First-principles data

Crystal  Symmetry  System  measured  Theory  Remark  Result
Mg14ZnAl intermetallic  Amm2, No. 38  neutral O interstitial, supercell size: 32 atoms  -  GGA-PBE  -  maximum atomic displacement in the host lattice 0.085 Å
cobalt nickel silicide CoNi3Si8  Pmmm, No. 47  Sb replacing Si (next to 1 Co and 3 Ni), 1-in-16 replacement  -  GGA-PBE  -  substitution energy E_sub 1.93 eV
Cd2Zn2Te3Se  R3m  -  -  MACE-MPA-0+D3(BJ) (machine-learned potential)  -  bulk modulus B_0 45 GPa
magnesium cadmium selenide MgCdSe2  Pmn21, No. 31  (110) surface plane, slab thickness = 7.6 Å  -  HSE06@PBE  -  electron affinity (EA) 4.26 eV
low cristobalite (silica)  -  (100) surface plane, slab thickness = 5.1 Å  SiO2 (phase not stated): electron affinity = 0.9 eV  HSE06@PBE  -  electron affinity (EA) 2.47 eV
cesium hexafluorostannate  P-3m1, No. 164  -  -  HSE06@PBE  -  computed E_g (direct) 8.016 eV
Ga3In2AsN4  P1, No. 1  Be replacing Ga (site 1 of 3), 1-in-9 replacement  -  GGA-PBEsol  -  substitution energy E_sub 0.74 eV
GeBiSbTe4  P21/m, No. 11  two-dimensional (2D) nanosheet, 2L  -  rev-vdW-DF2  -  VBM depth below vacuum 4.86 eV
zirconium tantalum carbide ZrTa2C3  I4/mmm, No. 139  (001) surface plane, slab thickness = 13.5 Å  -  GGA-PBEsol  -  computed electronic band gap 0.00 eV
molybdenum diselenide  -  two-dimensional (2D) nanosheet  -  WC  -  computed electronic band gap 1.44 eV
aluminum gallium selenide Al3GaSe4  -  two-dimensional (2D) nanosheet  -  r²SCAN+D3(BJ)  doubtful  electron affinity (EA) 3.60 eV
O'3-NaNiO2  C2/m  -  volume = 9.98 Å³/atom (diffraction)  PET-OMat-S (machine-learned potential)  -  volume 10.2 Å3/atom